[revTPSS] RbKSc2Sb2O [I4mm] (remark: doubtful: it includes the strain energy of another functional's geometry): formation energy per atom = -1.4 eV atom⁻¹
[CAM-B3LYP] cubic CaLu₂O₄ [#227]: V/N = 15 Å³ per atom [observed: CaLu2O4 (Pnma): volume = 13.29 Å³/atom (diffraction)]
[EAM (force field)] trigonal Ta₅Mo [#164]: compression modulus = 203 GPa
[LDA] tetragonal LuNiGa₅ [#123]: density of states within about 0.2 eV of the Fermi energy = 0.377 states/eV per atom